Computed values

At the r2SCAN+rVV10 level, RbZr$_{4}$Cl$_{5}$ (space group P2/c, monoclinic) shows a crystal density of 4.17 g/cm3, a formation energy with respect to competing phases of 20 meV per atom, an E$_{coh}$ per atom of 4.84 eV/atom and a DOS(E$_{F}$) of 0.10 per eV per atom.
According to HSE06, Ge$_{2}$Se$_{3}$S (space group P4$_{2}$/nmc, tetragonal) has a computed E$_{g}$ of 1.5 eV.
In experiments on Ir2Si (Pnma), the density is 17.066 g/cm³ (X-ray). According to r2SCAN+rVV10, Ir$_{2}$Si (space group P$\bar{3}$m1, trigonal) has a crystal density of 16.85 g/cm3, a formation energy with respect to competing phases of 170 meV per atom, an E$_{coh}$ per atom of 7.05 eV/atom and a DOS(E$_{F}$) of 0.35 per eV per atom.
At the HSE06 level, (CO$_{2}$)$_{2}$(SO$_{3}$) (space group P2$_{1}$, monoclinic) shows a computed E$_{g}$ (direct) of 6.46 eV.
According to r²SCAN, the (111) surface of NiPdCuIn (space group Pmmm, orthorhombic) (NM calculation) has a surface formation energy of 1.3 J m⁻².
According to r²SCAN, the (211) surface of TiPt$_{2}$Cd (space group Pmmn, orthorhombic) has a surface formation energy of 1.5 J m⁻².
At the HSE06 level, BaMg$_{2}$P$_{2}$ (space group Pnma, orthorhombic) shows a computed E$_{g}$ of 1.9 eV.
At the r²SCAN level, Ti$_{25}$Mo$_{5}$N$_{29}$ (space group P4/m, tetragonal) shows a magnetic moment per atom of 0.0 Bohr magnetons per atom.
At the r²SCAN level, SrLaZnTaO$_{6}$ (space group P2$_{1}$, monoclinic) shows a magnetic moment per atom of 0.0 Bohr magnetons per atom.
Experiment gives GeS2 (phase not stated) a band gap of 3.4 eV. According to vdW-DF-cx, GeS$_{2}$-II has a computed E$_{g}$ of 2.3 eV.
At the r²SCAN level, Ca$_{2}$C$_{3}$H$_{3}$Br$_{4}$ (space group P$\bar{3}$, trigonal) shows a magnetic moment per atom of 0.0 Bohr magnetons per atom.
According to r²SCAN, LiTaB$_{3}$ (space group P6/mmm, hexagonal) has a ΔE$_{f}$ of -0.6 eV/atom.
According to r²SCAN, Ta$_{36}$InSi$_{17}$C$_{18}$ (space group R3m, rhombohedral) has a volume per atom of 14 Å³/atom.
Measurements on CuGaO2 (R-3m) find a bulk modulus of 202 GPa (delafossite, powder). At the r2SCAN+U+rVV10 level, delafossite CuGaO$_{2}$ shows an incompressibility of 176 GPa.
According to DD-RSH-CAM with spin-orbit coupling, luzonite-type InGa$_{3}$P$_{4}$ has a computed DD-RSH-CAM direct–fundamental gap difference E$_{g}$,dir − E$_{g}$ of 0.00 eV.
According to r²SCAN, CdZnGe$_{2}$As$_{4}$ (space group I$\bar{4}$, tetragonal) has a crystal density of 5.41 g/cm3, a formation energy with respect to competing phases of 10 meV per atom and an E$_{coh}$ per atom of 2.90 eV/atom.
According to r²SCAN, MgZn3O4 (space group Cmcm) has a ΔE$_{f}$ of -1.9 eV/atom.
According to r2SCAN+U, PbNi$_{3}$O$_{4}$ (space group P4/nmm, tetragonal) has a maximum atomic magnetic moment μ$_{max}$ of 1.64 Bohr magnetons, a μ$_{0M}$ of 0.00 T and an energetic preference for ferromagnetism over the lowest-lying alternative ordering of -97 meV per magnetic atom.
According to r²SCAN, the (102) surface of La3CoGa2 (space group P4/mmm) has a surface formation energy of 0.9 J m⁻².
According to HSE06, YMgPO$_{2}$N$_{2}$ (space group Pnma, orthorhombic) has a computed E$_{g}$ (direct) of 4.53 eV and a computed energy gap including spin-orbit interaction of 4.53 eV.
According to r²SCAN, the (201) surface of Zn$_{8}$Sc$_{3}$Ti$_{10}$Ta$_{3}$O$_{40}$ (space group Pm, monoclinic) has a surface formation energy of 0.9 J m⁻².
At the HSE06 level, SrCa2WO6 (space group R3) shows a ΔE$_{f}$ of -2.8 eV/atom.
According to r2SCAN+rVV10, against HSE06's band edges, a H$_\text{i}$ center in In$_{4}$AsP$_{3}$ (space group P6$_{3}$mc, hexagonal) has a donor depth below E$_{c}$ of 0.22 eV, an acceptor ionization energy ΔE$_{A}$ from the valence band edge of 0.98 eV, an ionisation energy of the defect's deepest level with respect to the closer band edge of 0.22 eV and a formation energy of interstitial H⁺ with the Fermi level at the valence band maximum of 1.01 eV.
At the r²SCAN level, Mo2MnC2 (space group Cmcm) shows an incompressibility of 275 GPa.
According to r2SCAN+U, HgAl$_{7}$Cr$_{7}$TaSb$_{8}$O$_{48}$ (space group C2, monoclinic) has a volume per atom of 10 Å³/atom.
At the r²SCAN level, SrNb2O4 (space group Pbcm) (no spin) shows a volume per atom of 13 Å³/atom.
At the r²SCAN level, BiScO$_{3}$ (space group R3c, rhombohedral) shows a ΔE$_{f}$ of -2.5 eV/atom.
According to r²SCAN, Ba$_{2}$Sr$_{4}$Y$_{3}$W$_{6}$N$_{18}$ (space group Immm, orthorhombic) has a surface energy for the energetically favored orientation and termination of 0.49 J m⁻² and a Φ (lowest-energy face, lowest-energy termination) of 0.91 eV.
Experiment gives EuF2 (Fm-3m) a volume of 16.23 Å³/atom (diffraction). At the r²SCAN level, PbCl2-type EuF$_{2}$ shows a volume per atom of 15 Å³/atom.
According to derived from HSE06, and from the study of self-trapping (r2SCAN, with the carrier's self-interaction removed), with any spin-orbit correction, LiCu4Mg5(SO4)5F5 (space group P-1) has a computed bandgap with any SOC correction, minus the depth of the hole polaron level of 1.36 eV.
At the r2SCAN+D4 level, LiB26N26 (space group P-3) shows a rigidity modulus of 100 GPa and a modulus of elasticity of 246 GPa.
At the r²SCAN level, NiHg$_{3}$ (space group P$\bar{3}$m1, trigonal) shows a ΔE$_{f}$ of 0.1 eV/atom.